GW (G₀W₀@PBEsol) gives AlLaLi2O4 [I-42m, No. 121] a calculated direct band gap of 7.058 eV.
As measured, Li3Sb (Fm-3m) has a smallest direct gap of 3.1 eV (film, optical). HSE06 predicts that Li3Sb [Fm-3m, No. 225] (shear strain of +3.6% between the [110] and [001] directions) has a calculated direct band gap of 2.890 eV, a ΔE vs. the undeformed cell of 3.576 meV/atom and a tangential stress of 1.843 GPa.
PBEsol gives Sr3SSe2 [P-3m1, No. 164] (uniaxially strained by +1% along [1-100], zero transverse strain) a calculated direct band gap of 2.615 eV.
Experiment gives CdZn4S5 (alloy, F-43m) a band gap of 3.25 eV (film, 190 nm, optical absorption). HSE06 predicts that CdZn4S5 [R3m] (+1.8% shear strain between [0001] and [11-20]) has a calculated direct band gap of 2.702 eV, a ΔE vs. the undeformed cell of 0.533 meV/atom and a tangential stress of 0.451 GPa.
PBE0 gives 3R-MoS2 [R3m, No. 160] a calculated direct band gap of 3.026 eV.
HSE06 gives Cd2BeO3 [Imm2, No. 44] a calculated direct band gap of 1.911 eV.
HSE06 gives V2HfO4 [Imma, No. 74] a calculated direct band gap of 3.483 eV and a maximum atom-resolved spin moment of 2.251 μ_B.
Experiment gives ZnTe (F-43m) a band gap of 2.28 eV (298 K). HSE06 predicts that ZnTe [P6422] has a calculated direct band gap of 1.342 eV.
rVV10 predicts that CaZn2P2 [P-3m1] (+1.5% uniaxial strain along [11-20]) has a calculated direct band gap of 0.862 eV.
PBEsol predicts that Pb3Zn2SeTe4 [R3m] (on the lattice of Hg3Zn2SeTe4) (remark: doubtful: the gap is so narrow that the bands may be crossed or inverted) has a calculated direct band gap of 0.267 eV.
HSE03 gives CaCu2GeTe4 [I-42m, No. 121] a calculated direct band gap of 1.360 eV.
DD-r²SCANH gives InBiZnS4 [Imma, No. 74] a calculated direct band gap of 2.466 eV.
HSE06 predicts that Sn2Be2P3As [C2, No. 5] (under biaxial strain of +2.4% in the (001) plane, other dimensions fixed) has a calculated direct band gap of 1.668 eV.
PBEsol0 predicts that Zn3MgSe2Te2 [P3m1, No. 156] (under biaxial strain of -3.6% in the (0001) plane, other dimensions fixed) has a calculated direct band gap of 2.284 eV.
HISS gives Ti2SnPb3O9 [P4mm, No. 99] a calculated direct band gap of 4.154 eV and a hole conductivity effective mass (directional harmonic mean) of 0.596 m_e.
QSGW gives HgMgS2 [R-3m, No. 166] a calculated direct band gap of 4.035 eV.